Crystal	Symmetry	System	Method	Calculated smallest direct gap [eV]	measured
Ge₂SSe	Pmc2₁, orthorhombic	two-dimensional structure, 2L	HSE06@PBE	1.852	bulk Ge2SSe (alloy, Pnma): smallest direct gap = 1.38 eV (polarised absorption and photoreflectance)
InGaP₂ (indium gallium phosphide)	P3m1, trigonal	(112̄0) slab, 8.1 Å thick layer	HSE06@PBE	2.322	bulk Ga0.5In0.5P (alloy, F-43m): band gap = 1.9 eV (298 K, direct, random alloy (disordered Ga/In))
MoSeTe	P6₃mc, hexagonal	two-dimensional structure, 1 monolayer	GGA-PBE	1.373	-
BiSbSeTe2	P21/m	sheet, 1 layer	HSE06@PBE	1.546	-
PbSnO₂ (lead tin oxide)	P4mm, tetragonal	-	HSE06 hybrid DFT	2.544	-
CaCl2	Fm-3m	(110) surface, 4.7 Å film	rev-vdW-DF2	4.511	bulk CaCl2 (Pnnm): band gap = 10.5 eV (single crystal, XPS and quantum yield)
wurtzite indium phosphide(101̄0) surface	P6₃mc, hexagonal	3.6 Å thick layer	HSE06@PBE	2.530	InP (P63mc): band gap = 1.42 eV (nanostructure, 300 K, photoluminescence)
Mg2CdZnO4	Cm	(010) surface, 8.4 Å film	HSE06 hybrid DFT	3.073	-